DFT (r2SCAN) predicts that Na3As-type Rb3As [P6_3/mmc] has a V/N of 43 A^3/atom. DFT (PBEsol) gives tetragonal HfO2 a V/N of 11 A^3/atom. In experiments on HfO2 (P21/c), the volume is 11.53 Å³/atom (diffraction).